| Compound | Space group | Case | Theory | Remark | Atomic volume [Å³ per atom] | lab value |
|---|---|---|---|---|---|---|
| BaGaGe | P-6m2 | - | r²SCAN | - | 27.7 | - |
| VPd3 intermetallic | Pm-3m, cubic | under uniaxial strain of +2.25% in the [111] direction | PET-OMat-S (machine-learned potential) | not the ground state | 15.0 | unstrained VPd3 (I4/mmm): volume 14.34 Å³/atom (diffraction) |